Calculated properties

formula & symmetry & system & method & remark & result & expt. \\
\hline
RbCe$_{2}$Se$_{6}$ & #71 & - & r2SCAN+rVV10 & - & magnetic moment 0.11 μB per atom & - \\
beta-NaGaO$_{2}$ & - & native gallium interstitial, at the allowed chemical potentials that minimize its formation energy & r2SCAN with HSE06 band edges & further charges may be stable & formation energy with Fermi level at valence band top (charge +3) -5.92 eV; formation energy with Fermi level at valence band top (charge +2) -3.03 eV; formation energy with Fermi level at valence band top (charge +1) -0.52 eV & - \\
PuCl$_{3}$ & #176 & - & r2SCAN and HSE06 & - & static dielectric constant 9.6 & - \\
Th2Hg & I4/mcm & - & r²SCAN & - & lowest plasmon 5.79 eV & - \\
AgAuS$_{2}$ & #12 & - & GW (G0W0@HSE06) & - & computed band gap 0.36 eV & - \\
BaCoPdSb$_{2}$ & #129 & - & r2SCAN+SOC & - & orbital moments (spins along [0 1 0.44], Co) 0.108 μB & - \\
YAsOSe$_{2}$ & #129 & - & r2SCAN+SOC & The undoped crystal's own electrons and holes change the coefficient by 10 μV/K or more up to 10¹⁸ per cm³ at 300 K, up to 10¹⁹ at 600 K and up to 10²⁰ at 900 K, and the second set's often at heavier doping and lower temperature too. Those values, of which some even have their sign reversed, hang on the gap, and on giving electrons and holes the same relaxation time. r2SCAN usually makes a gap too narrow & undoped Seebeck coefficient (a, 600 K) -8 μV/K & - \\
Eu2MgH6 & P-3m1 & - & r2SCAN+U & - & Curie temperature 52 K; mean field temperature 69 K; Curie Weiss temperature 69 K; magnon bandwidth 8.3 meV; spin wave stiffness 13 meV Å²; exchange stiffness 0.71 pJ/m & Curie temperature 31.6 K \\
I-43d Bi4Ge3O12(110) on R-3 ZnTiO3(10-14) & - & - & r2SCAN+rVV10 with HSE06 band edges & this method missed its lab check & conduction offset (film less substrate) 0.12 eV & - \\
Ca$_{2}$Ni$_{4}$RhSb$_{3}$ & #115 & - & r²SCAN & - & bulk over shear modulus 4.69 & - \\
FeRuTe4 & P2/m & electrons & HSE06+SOC & - & highest power factor over relaxation time (300 K) 26 ×10¹⁰ W/(m K² s); highest power factor over relaxation time (600 K) 64 ×10¹⁰ W/(m K² s); highest power factor over relaxation time (900 K) 84 ×10¹⁰ W/(m K² s) & - \\
FeCoNiIr & #47 & - & r²SCAN & - & field gradient's asymmetry (Co) 0.62 & - \\